crystal & space group & case & functional & remark & result & lab value \\
\hline
ReW$_3$S$_7$Te & #156 & - & LDA & doubtful & density of states within about 0.4 eV of the Fermi level 0.320 states/eV per atom; largest spin moment on one atom 0.000 μB & - \\
YGa$_2$ & #141 & - & PBEsol & - & volume 20.3 Å³ per atom & YGa2 (P6/mmm): volume 21.05 Å³/atom (diffraction) \\
Ga$_7$AlAs$_2$Sb$_6$ & #6 & - & WC & doubtful: it includes the strain energy of another functional's geometry & formation energy -0.16 eV per atom & - \\
Y6Ag4AlGa & C2/m & +1.6% biaxial strain in the (010) plane & PET-MAD-S 1.6 (machine-learned potential) & - & volume 24.2 Å³ per atom & - \\
Cs2Zn2SbP & P-6m2 & P-6m2 order with 0% unlike pairs & r2SCAN0 & - & calculated band gap 1.20 eV & - \\
CoNiCl$_6$ & #162 & +3% uniaxial strain along [0001] & r2SCAN+rVV10 & - & calculated band gap 0.00 eV & - \\
AuSnSb & P4222 & - & optPBE-vdW & doubtful & energy relative to the F-43m order 20.45 meV/atom & - \\
SrMgSn$_2$O$_6$ & #146 & on the lattice of MgCdSn2O6 & HSE06 & - & calculated band gap 4.36 eV & - \\